[DFT-HSE06] ScSnIO6 [P312, #149]: volume per atom = 14.3 Å3/atom
[DFT-r2SCAN] LiAg3I4 [I-42m], +2% biaxial strain in the (001) plane (remark: without LO-TO splitting): highest-frequency Γ mode without LO–TO splitting = 266 cm⁻¹
[mBEEF] titanium nitride (Ti3N) [R-3c, #167]: ΔEf = -1.01 eV per atom
[DFT-PBEsol] intermetallic TiRh4Al3 [P4/mmm, #123]: electrical resistivity at 300 K = 18.8 μΩ·cm
[DFT (LDA)] 2H-tungsten diselenide [P63/mmc, #194]: calculated Eg = 0.95 eV [measured: band gap 1.2 eV (2H, bulk, indirect)]
[DFT (LDA)] intermetallic Mg3Au4Sn [Im-3m, #229]: density of states within about 0.2 eV of the Fermi energy = 0.310 states/eV per atom
[DFT-HSE06] MoSi2-type Au2Al [I4/mmm, #139], +0.5% (001) biaxial strain: frequency of the lowest Γ-point optical mode (negative values denote imaginary frequencies) = 87.30 cm⁻¹
[DFT-HSE06] InGaAl2P4 [P-42m], +2.4% uniaxial strain along [001]: volume per atom = 21.8 Å3/atom
[r2SCAN+SOC] intermetallic CaLa [P-3m1, #164]: density of states within about 0.2 eV of the Fermi energy = 1.383 states/eV per atom, mean magnitude of the group velocity on the Fermi surface = 2.532 10⁵ m/s
[DFT (LDA)] GaAl4N2P3 [I-4m2, #119]: ΔEf = -0.76 eV per atom
[DFT (LDA)] titanium tin selenide (TiSn3Se8) [P2/m, #10], +2.4% [100] uniaxial strain: calculated Eg = 0.00 eV
[PET-OMat-S (machine-learned potential)] TiNiSb [P63mc]: ΔEf = -0.47 eV per atom
[vdW-DF2] Pb2CuO2F2 [I4/mmm]: volume per atom = 16.0 Å3/atom
[DFT (LDA)] Cd2Zn3S2Se3 [Imm2, #44]: directionally averaged hole effective mass (harmonic mean) = 0.227 m₀
[SevenNet-0 (machine-learned potential)] FeGe2 [I4/mcm], +0.8% biaxial strain in the (110) plane: volume per atom = 14.5 Å3/atom
[DFT-PBEsol] Cu2SiO4 [I-42d, #122], +1.6% (001) biaxial strain: net magnetic moment μ = 0.12 μB/atom
[DFT-PBEsol] intermetallic RuCu8 [I4/mmm, #139], pressure: 3 GPa: volume per atom = 11.4 Å3/atom
[r2SCAN+D3(BJ)-ATM] Ca2O5I [C2]: ΔEf = -1.90 eV per atom
[BEEF-vdW] calcium silver arsenide (CaAg2As2) [P-3m1, #164]: ΔEf = -0.29 eV per atom
[DFT-HSE06] ScSnSbTe4 [R3m], +2% uniaxial strain along [0001]: calculated lowest direct bandgap = 0.744 eV
[r2SCAN+SOC] lead sulfide (Pb6S5) [C2/m, #12]: volume per atom = 27.6 Å3/atom
[GAM] nickel oxide (Ni3O4) [Cmmm, #65] (remark: not the ground state; doubtful): calculated Eg = 0.00 eV
[DFT-HSE06] matlockite-type PbFI: volume per atom = 29.2 Å3/atom [measured: volume 26.33 Å³/atom (293 K, diffraction)]
[DFT-r2SCAN] intermetallic Ir2RhCu [Pmm2, #25]: volume per atom = 13.5 Å3/atom